Calculations on Mo6Co7 (space group R-3m) (+2.4% uniaxial strain along [0001]) with r2SCAN meta-GGA yield a lattice constant a of 4.725 Å, a lattice constant c of 26.17 Å, a density of 9.731 g/cm³, a mean distance to the nearest neighbour of 2.480 Å, a shortest distance from Co to its first shell of neighbours of 2.337 Å and a longest distance from Co to its first shell of neighbours of 2.838 Å. Measurements on unstrained Mo6Co7 (μ, R-3m) find a = 4.762, c = 25.61 Å. Calculations on HfTi3WC5 (space group R3m) with GGA-PBEsol yield a density of states within about 0.2 eV of the Fermi level of 0.255 states/eV per atom. Calculations on In6P3AsSb2 (space group P3m1, No. 156) (+1% uniaxial strain parallel to [0001]) with r2SCAN meta-GGA yield a mean transverse strain of -0.226 %. With GGA-PBEsol, we obtain for AlS (space group I4/mmm) a volume of 17.1 Å³/atom. With r2SCAN+D3(BJ), we obtain for B7NSb6 (space group I-4m2, No. 119) (remark: doubtful: it includes the strain energy of another functional's geometry) a formation energy of 0.52 eV/atom. Calculations on CrMoRu6 (space group P-6m2) (+3% uniaxial strain along [11-20]) with GGA-PBEsol yield a volume of 13.5 Å³/atom. Calculations on ZrP2O6H2 (space group P-3m1) (+0.8% biaxial strain in the (0001) plane) with HLE17 (remark: doubtful) yield a hole mass (harmonic mean over directions) of 2.429 m_e. With PET-MAD-S 1.6 (machine-learned potential), we obtain for VNbCN (space group C2/m) (at 6 GPa) a volume of 9.9 Å³/atom. With SCAN, we obtain for VIn4 (space group Im-3m, No. 229) a density of states within about 0.2 eV of the Fermi level of 0.395 states/eV per atom, a spin polarisation near the Fermi level of -65.67 % and a largest spin moment on one atom of 0.883 μB. Calculations on Cu2CdSnSe3Te (space group Aem2, No. 39) with AM05 (remark: doubtful: it includes the strain energy of another functional's geometry) yield an energy relative to the Cm order of 0.884 meV/atom. With HSE06 hybrid DFT, we obtain for Ba2Ni2Pd2Sb3 (space group I-4m2) a formation energy of -0.68 eV/atom. Calculations on RbYIn2I6 (space group R3, No. 146) with SevenNet-l3i5 (machine-learned potential) (remark: doubtful: it relaxed to a cell whose proportions differ from the given one's by over 8%) yield a shear modulus (Hill average) of 1.89 GPa, a Young's modulus (Hill average) of 5.04 GPa, an elastic constant C11 of 7.04 GPa, an elastic constant C12 of 3.86 GPa, an elastic constant C13 of 4.16 GPa and an elastic constant C33 of 6.15 GPa. With r2SCAN meta-GGA, we obtain for HfPd5 (space group Cmmm) a volume of 15.6 Å³/atom. Calculations on Ti5Sn (space group Cmmm, No. 65) with MACE-MPA-0 (machine-learned potential) yield a volume of 17.8 Å³/atom. With r2SCAN meta-GGA, we obtain for Nb2Mo5W5 (space group P2/c, No. 13) (ε_biax = -0.5% in the (001) plane) a lattice constant a of 6.321 Å, a lattice constant b of 6.334 Å, a lattice constant c of 10.10 Å, a density of 13.72 g/cm³, a mean distance to the nearest neighbour of 2.727 Å and a shortest distance from Mo to its first shell of neighbours of 2.700 Å. With PET-OMat-S (machine-learned potential), we obtain for Cu2Co2TeO6 (space group C2/m, No. 12) (remark: without LO-TO splitting) a highest zone-center phonon of 487 cm-1. With DFT-LDA, we obtain for H4PbAsCl3 (space group R3) a calculated band gap of 1.61 eV. With rVV10, we obtain for C2As2F12N2Te4 (space group P21/c, No. 14) (8 GPa) (remark: without LO-TO splitting) a highest zone-center phonon of 2277 cm-1. With AM05, we obtain for Sc2In2AlN5 (space group R3m, No. 160) a calculated band gap of 0.92 eV. Calculations on ScInS2 (space group P63/mmc, No. 194) (ε_biax = +1% in the (10-10) plane) with HSE06 hybrid DFT yield a volume of 22.9 Å³/atom. With MACE-MPA-0 (machine-learned potential), we obtain for DyRu2BP (space group Cmcm, No. 63) a volume of 15.1 Å³/atom. With GGA-PBEsol, we obtain for In4AlAsSb4 (space group R3m, No. 160) a volume of 32.2 Å³/atom. Calculations on lithium niobate-type MgTiO3 (ε_biax = +2% in the (0001) plane) with HSE06 hybrid DFT yield a strain normal to the (0001) plane of -1.271 %. With TPSS, we obtain for RuNiCu (space group Imm2) (+1.6% uniaxial strain along [010]) a calculated band gap of 0.00 eV. With EAM (force field), we obtain for Ti3Mo5 (space group P4/mmm, No. 123) (ε_biax = -1.2% in the (110) plane) a volume of 15.9 Å³/atom. With MACE-MPA-0 (machine-learned potential), we obtain for CoPd7Si2 (space group I4/mmm, No. 139) a formation energy of -0.39 eV/atom. With r2SCAN meta-GGA, we obtain for Ga4AsSb3 (space group I-42m, No. 121) a shear modulus (Hill average) of 36.80 GPa, a Young's modulus (Hill average) of 90.94 GPa, an elastic constant C11 of 92.51 GPa, an elastic constant C12 of 40.05 GPa and an elastic constant C13 of 39.90 GPa. Calculations on TiCoPtZn (space group F-43m) (on the lattice of TiCoNiZn) with HSEsol yield a calculated band gap of 0.00 eV. Calculations on RhPt5Cu4 (space group P4/mmm, No. 123) with GGA-PBEsol yield a formation energy of -0.10 eV/atom. Calculations on Ni5Co2Pt4 (space group Cm, No. 8) (fixed Ni5Co2Cu4 cell) with r2SCAN meta-GGA yield a magnetic moment of 0.81 μB/atom. With rVV10, we obtain for C4H20B4Cl2N2O6 (space group P-1) (+2.4% uniaxial strain along [010]) (remark: doubtful) a hole mass (harmonic mean over directions) of 5.859 m_e. Calculations on TiO2 (space group P63/mmc, No. 194) with DFT-LDA yield a volume of 23.6 Å³/atom. In experiments on TiO2 (P42/mnm), the volume is 10.39 Å³/atom (300 K, diffraction).